Formula & Space group & Functional & Shear modulus [GPa] & Young's modulus [GPa] & observed \\
\hline
HgSe & C2/c & r2SCAN+rVV10 & 11 & 28 & HgSe (F-43m): shear modulus = 14.8 GPa (isotropic average of measured elastic constants) \\